Lattice constant a: theory against experiment

Heusler NbRu2Al. Calculations give 6.123 Å with PBEsol, 6.155 Å with r2SCAN, 6.182 Å with PBE and 6.091 Å with LDA. Measurements give 6.135 Å (diffraction).

LuCuSn (P63mc). Calculations give 4.458 Å with r2SCAN and 4.428 Å with PBEsol. Experiment gives 4.464 Å (powder and single-crystal XRD).

Zr3Al (Pm-3m). Calculations give 4.29 Å with LDA, 4.329 Å with PBEsol, 4.369 Å with HSE06, 4.366 Å with PBE0 and 4.381 Å with PBE. Experiment gives 4.372 Å (Cu3Au type), 4.392 Å (diffraction) and 4.37 Å (L1_2).

LiLuO2 (I41/amd). Calculations give 4.366 Å with r2SCAN, 4.359 Å with HSE06 and 4.31 Å with PBEsol. Measurements give 4.37 Å (tetragonal, powder).